compound	symmetry	case	expt.	theory	remark	result
Ti2CdPb	Pmmm	-1.5% biaxial strain in the (001) plane	-	DFT (PBE)	-	longest Pb–X distance (X = first-shell neighbor) 3.079 Å; out-of-plane strain ε<sub>⊥</sub> for the (001) orientation 1.164 %
alpha-NaAlO2	R-3m	+2.4% biaxial strain in the (0001) plane, other dimensions held	-	PBE+D3	-	calculated smallest direct gap 4.636 eV
tetragonal MnNiAgCd	P4mm	on the lattice of MnNiAgGa	-	DFT (PBE)	-	magnetic moment 0.91 μB per atom
monoclinic IrRhCo<sub>2</sub>	Cm	-	-	TPSS	-	mean density of states in a window of roughly ±0.2 eV centred on E<sub>F</sub> 1.417 states/eV per atom; average Fermi velocity 3.006 10⁵ m/s; spin polarization near the Fermi level -4.39 %; max. atomic spin moment m<sub>s</sub> 1.353 μ_B
orthorhombic InAlN<sub>2</sub>	Pna2<sub>1</sub>	-	-	DFT (PBEsol)	-	energy relative to the P-6m2 phase -354.5 meV atom⁻¹
BaSrV2O6	Fm-3m	-	-	PET-OMat-S (machine-learned potential)	-	volume per atom 12.4 Å³/atom
tetragonal HfWO<sub>5</sub>	I4mm	-	-	DFT (PBE)	-	enthalpy of formation -2.62 eV/atom
cubic Fe<sub>4</sub>Co<sub>3</sub>Ni	Im-3m	+2% uniaxial strain along [111], other dimensions held	-	PET-OMat-S (machine-learned potential)	-	strain energy per atom 4.489 meV atom⁻¹; uniaxial stress (+ tensile, − compressive) 6.079 GPa
BiGeSbTe4	I-4m2	-	-	DFT (PBEsol)	-	D<sub>calc</sub> 6.832 g/cc; mean distance to the closest neighbouring atom 2.984 Å; lattice parameter along the a axis 6.075 Å; cell parameter along the c axis 12.04 Å; average of the 6 shortest interatomic distances from the Bi site 3.061 Å
rhombohedral Na<sub>2</sub>Hf<sub>3</sub>Cl<sub>8</sub>	R3m	+4.5% biaxial strain in the (11-20) plane, other dimensions held	-	PBE0@PBE	-	calculated smallest direct gap 1.754 eV
BeCdNCl	P3m1	at 5 GPa	-	DFT (PBEsol)	without LO-TO splitting	highest Γ-point phonon frequency 1138 cm⁻¹
cubic SrTiO<sub>3</sub>	Pm-3m	-4.5% biaxial strain in the (111) plane, other dimensions held	SrTiO3 (Pm-3m): electron mass = 1.5 mₑ (a cyclotron mass, at a low temperature, by quantum oscillations, on electron-doped single crystals)	DFT (PBEsol)	-	effective mass of electrons 0.48 mₑ
tetragonal CuSn<sub>3</sub>O<sub>4</sub>	P4mm	+1% biaxial strain in the (001) plane	-	r2SCAN+rVV10	-	out-of-plane strain ε<sub>⊥</sub> for the (001) orientation -1.038 %
monoclinic WO3	P21/c	+2% uniaxial strain along [100], other dimensions held	-	DFT (PBE)	-	strain energy per atom 2.615 meV atom⁻¹; uniaxial stress (+ tensile, − compressive) 3.322 GPa
tetragonal MgSr<sub>2</sub>TeO<sub>6</sub>	P4/mmm	-	-	r2SCAN meta-GGA	-	volume per atom 12.9 Å³/atom
hexagonal CdSe	-	-	-	DFT (PBEsol)	-	lowest zone-centre optic mode frequency (negative when imaginary) 33.00 cm⁻¹
rhombohedral Rb<sub>2</sub>TeCl<sub>3</sub>Br<sub>3</sub>	R3m	+4.5% uniaxial strain along [11-20]	-	DFT (PBE)	-	orientationally averaged effective hole mass (harmonic average) 1.679 mₑ
Bi2Ga2As3Br3	-	sheet, on the lattice of Bi2In2As3Br3	-	rVV10	-	lowest zone-centre optic mode frequency (negative when imaginary) 17.50 cm⁻¹
InGa3Al2P2As4	P1	+1% uniaxial strain along [100]	-	PET-OMat-S (machine-learned potential)	-	volume per atom 23.7 Å³/atom
Hg8SSe3Te4	C2/m	-	-	PET-MAD-S 1.6 (machine-learned potential)	-	bulk modulus 57 GPa
MnI<sub>2</sub>	-	free-standing 2D crystal	-	DFT (PBE)	not the ground state	ionization potential (IP) 5.37 eV
trigonal CuSbPBr	P3m1	-	-	PBE+D3(BJ)	without LO-TO splitting	highest Γ-point phonon frequency 301 cm⁻¹
galena (PbS)	Fm-3m	-	volume = 25.98 Å³/atom (200 K, diffraction)	r2SCAN meta-GGA	-	volume per atom 26.7 Å³/atom
rhombohedral Ni<sub>4</sub>AgCuSn<sub>2</sub>	R-3m	-	-	PET-OMat-S (machine-learned potential)	-	C44 25.03 GPa; Poisson's ratio (Voigt–Reuss–Hill average) 0.420; isotropic aggregate V<sub>P</sub> 4.250 km/s; aggregate shear-wave velocity V<sub>S</sub> 1.581 km/s; Debye temperature from elastic constants 221.6 K